Computed values

Ni5Ti (Cmmm) (-3% uniaxial strain along [001]) was studied in r2SCAN, where its density of states within about 0.2 eV of the Fermi level equals 1.020 states/eV per atom, its energy relative to the unstrained cell equals 4.728 meV/atom and its uniaxial stress, positive in tension equals -4.484 GPa.
Ca3BSbO3 (P63/mmc) was studied in r2SCAN, where its formation energy equals -2.60 eV per atom.
Within Stillinger-Weber (force field), Zn5S2SeTe2 (Cm) (+1% biaxial strain in the (001) plane) (remark: without LO-TO splitting) is found to have a highest zone-center phonon of 426 cm⁻¹.
Within WC, LaPdIn2Si (Imm2) is found to have a density of states within about 0.2 eV of the Fermi level of 0.271 states/eV per atom.
CuC2N3 (Cmcm) (-1% biaxial strain in the (001) plane) was studied in HSE06+D3, where its calculated band gap equals 3.82 eV.
alpha-Ga2O3 (R-3c) (+4.5% uniaxial strain along [1-100]) was studied in PBEsol+D3(BJ), where its calculated smallest direct gap equals 2.702 eV. In the lab, unstrained Ga2O3 (α (corundum), R-3c) shows a smallest direct gap of 5.3 eV.
Within GW (G₀W₀@HSE06), Ag2CaGeS4 (I222) is found to have a calculated smallest direct gap of 2.000 eV.
Al5GaAs6 (C222) was studied in rev-vdW-DF2, where its volume equals 23.6 Å³ per atom.
BiZn2Ba4AsSb2 (Pm) was studied in r2SCAN+rVV10+SOC (remark: doubtful: it includes the strain energy of another functional's geometry), where its formation energy equals -0.98 eV per atom.
Within HISS+SOC, AuYS2 (C2/m) is found to have a calculated band gap of 3.04 eV.
Heusler SnFe2Ti was studied in HSE06, where its volume equals 13.3 Å³ per atom. Measurements on SnFe2Ti (Fm-3m) find a volume of 13.96 Å³/atom (diffraction).
NiPt2Fe (P4/mmm) (+1% biaxial strain in the (001) plane) was studied in EAM (force field), where its volume equals 12.7 Å³ per atom.
Mg4PbSe5 (Imm2) was studied in PET-OMat-S+D3(BJ) (machine-learned potential), where its bulk modulus equals 38 GPa.
AuScO2 (R-3m) was studied in mTASK, where its electron effective mass equals 0.62 electron masses.
Zn2AlIn (P4/mmm) was studied in PBEsol (remark: doubtful), where its mean Fermi velocity equals 10.72 10⁵ m/s.
SnSr2 (Fm-3m) (on the lattice of Sr2Ge) was studied in HSE06, where its calculated smallest direct gap equals 0.722 eV.